Calculated properties

MnIr in Cmmm by PBEsol (remark: not the ground state) -> energy of formation -0.1 eV per atom
KHS in P21/m, +2.4% biaxial strain in the (001) plane, other dimensions held by r2SCAN -> static permittivity 6
MgCo2P2 in I4/mmm by HSE06 -> lowest optical phonon at the zone centre (negative if imaginary) 182.4 cm⁻¹
NbAgCu4 in F-43m by LDA -> volume 13 Å³ per atom
CaLaIrCu in P3m1 by LDA -> volume 23 Å³ per atom
B2 ZnY in Pm-3m by LDA -> volume 21 Å³ per atom [experiment: volume 22.90 Å³/atom (diffraction)]
ZrPt5As in P4/mmm by PET-OMat-S (machine-learned potential) -> lowest optical phonon at the zone centre (negative if imaginary) 73.31 cm⁻¹
BeS in P-3m1 by PBEsol on HSE06 bands + spin-orbit coupling (remark: doubtful) -> electron mobility at 300 K (mean over directions) 111.8 cm²/(V s), electron mobility at 300 K (in the basal plane) 158.9 cm²/(V s), electron mobility at 300 K (along c) 17.58 cm²/(V s)
YSc3Al4Si4 in Cm by PBEsol -> density of states within about 0.4 eV of the Fermi level 0.340 states/eV per atom, shear modulus (Hill average) 65.82 GPa, Young's modulus (Hill average) 162.0 GPa, Poisson's ratio (Hill average) 0.231, longitudinal speed of sound in a polycrystal 7.319 km/s, transverse speed of sound in a polycrystal 4.331 km/s
SnTaNbO6 in Cm, -1% equibiaxial strain in (001) by PBEsol -> volume 14 Å³ per atom
Mg3Y3PdSi2 in P-62m by PET-OMat-S (machine-learned potential) -> shear modulus (Hill average) 48.59 GPa, Young's modulus (Hill average) 119.2 GPa, elastic constant C11 131.7 GPa, elastic constant C12 32.30 GPa, elastic constant C13 52.91 GPa, elastic constant C33 115.9 GPa
Rb2GeSeTe in P2_1/m by HSE06 -> theoretical band gap 1.3 eV